PBEsol predicts that Y2AuGa3 in P3m1 has a calculated VBM–CBM gap of 0.00 eV.
HSE06+D3 gives CdSnI4 in R-3m a heat of formation of -0.59 eV atom⁻¹.
r2SCAN gives Sc3NbPd12 in P4/mmm a compression modulus of 171 GPa.
r²SCAN+rVV10 gives NaInCl3 in R3, rhombohedral a V/N of 26.6 Å³/atom.
r²SCAN+rVV10 predicts that Ag2HgSnTe4 in I-42m, tetragonal (remark: without scattering by electrons) has a lattice thermal conductivity along the a axis at room temperature from the Boltzmann transport equation with r2SCAN of 0.72 W m⁻¹ K⁻¹, a phonon thermal conductivity along b at room temperature from r²SCAN Boltzmann transport calculations of 0.72 W m⁻¹ K⁻¹, a κ_ph ∥ c (300 K, BTE, r2SCAN) of 0.70 W m⁻¹ K⁻¹, an isotopically pure average lattice thermal conductivity at room temperature (r2SCAN, BTE) of 0.72 W m⁻¹ K⁻¹ and a largest eigenvalue of κ_lat (r2SCAN, phonon BTE, T = 300 K) of 0.72 W m⁻¹ K⁻¹.
r2SCAN gives Gd6MnPo2 in P-62m, hexagonal a crystal density of 8.70 g/cm3, an energy relative to the most stable decomposition products of -25 meV/atom, a cohesive energy of 4.12 eV atom⁻¹ and a N(E_F) of 0.75 per eV per atom.
r2SCAN predicts that Sc2Fe12P7 in P-6, hexagonal (spin-restricted) has a crystal density of 6.88 g/cm3, a cohesive energy of 4.66 eV atom⁻¹ and a N(E_F) of 0.635 per eV per atom.
HSE06 gives InCrTeO6 in P321, trigonal a calculated smallest valence-to-conduction band separation at the same k-point of 3.71 eV and a calculated band gap with SOC of 3.42 eV.
r²SCAN+U, with HSE06's ε∞ gives Ba2AlV2F11 in P32 a max. k_t² of 7.7 %, a largest g_33 over all crystal orientations of 205.8 mV m/N, a maximum piezoelectric energy-harvesting FOM (e31,f)²/(ε_0ε_r) of 3.4 GPa and a k²_max (thickness-shear mode) of 9.3 %.
r²SCAN+rVV10 gives the (001) surface of PaAs2 in P4/nmm a workfunction of 4.65 eV.
r²SCAN+rVV10 gives PrAsSe in P4/nmm, tetragonal a heat of formation of -1.68 eV atom⁻¹.
HSE06 with independent particles gives Ag2HgSnSe2S2 in C2, monoclinic (wavelength: 248) a HSE06 absorption coefficient at 248 nm of 52.54 per μm and an independent-particle optical dielectric constant from the HSE06 band structure of 6.97.
r2SCAN predicts that C54-TiSi2 has a V/N of 14.0 Å³/atom. When TiSi2 (Fddd) is measured, the volume is 14.14 Å³/atom (diffraction).
r²SCAN+rVV10 gives YSCl in Pmmn, orthorhombic a V/N of 26.5 Å³/atom.
r2SCAN gives MgSiO3 in Pm-3m a net magnetic moment μ of 0.00 Bohr magnetons per atom.
PBEsol gives Hf4CoGa in P4/mcc, tetragonal a crystal density of 12.74 g/cm3, an energy relative to the most stable decomposition products of 24 meV/atom and a N(E_F) of 1.34 per eV per atom.
MPB, on r²SCAN with the gap of HSE06 gives tetragonal NaTaO3 in P4/mbm a min. wavelength for anomalous dispersion (negative β_2) in a waveguide of 691 nm.
r²SCAN+rVV10 predicts that AgInTeSe in I2_12_12_1, orthorhombic has a heat of formation of -0.40 eV atom⁻¹.
HSE06 gives InSbTe3 in R3m, rhombohedral a calculated smallest valence-to-conduction band separation at the same k-point of 0.87 eV.
r²SCAN+rVV10 gives HgZnTe2 in P-4m2 a modulus of rigidity of 18 GPa and a Young's modulus of 48 GPa.
r2SCAN gives CuNbO3 in C2/m, monoclinic a net magnetic moment μ of 0.00 Bohr magnetons per atom.
HSE06, on the structure from r²SCAN, of the electrons alone, at long wavelengths gives Gd3GaO6 in Cmc2_1, orthorhombic a Δn of 0.033 and a n of 1.952.
r2SCAN predicts that D022 TiAl3 has a V/N of 15.6 Å³/atom.
r²SCAN+rVV10 predicts that SrAg2Sn2 in I4/mmm has a heat of formation of -0.39 eV atom⁻¹.
r2SCAN predicts that orthorhombic MnCoSi has a V/N of 12.0 Å³/atom. Experiment gives it a volume of 12.27 Å³/atom (diffraction).
r2SCAN gives alpha-La3Al11 a modulus of rigidity of 52 GPa and a Young's modulus of 126 GPa.
r2SCAN predicts that Ti4MnRu3 in P4/mmm, tetragonal (remark: the magnetic order is undecided) has a net magnetic moment μ of 0.13 Bohr magnetons per atom.
r2SCAN predicts that the (114) surface of AgCuHgSnTe4 in I-4 has a γ_surf of 0.34 J/m².
r2SCAN gives MgTaN2 in R-3m, rhombohedral a compression modulus of 236 GPa.
r²SCAN+rVV10 gives the (311) surface of Sc2OsZn in Fm-3m a γ_surf of 2.04 J/m².
HSE06 gives SiAs4Se8 in C2, monoclinic a calculated VBM–CBM gap of 2.06 eV.
r2SCAN gives LaIrPdGe2 in P4/nmm a V/N of 19.2 Å³/atom.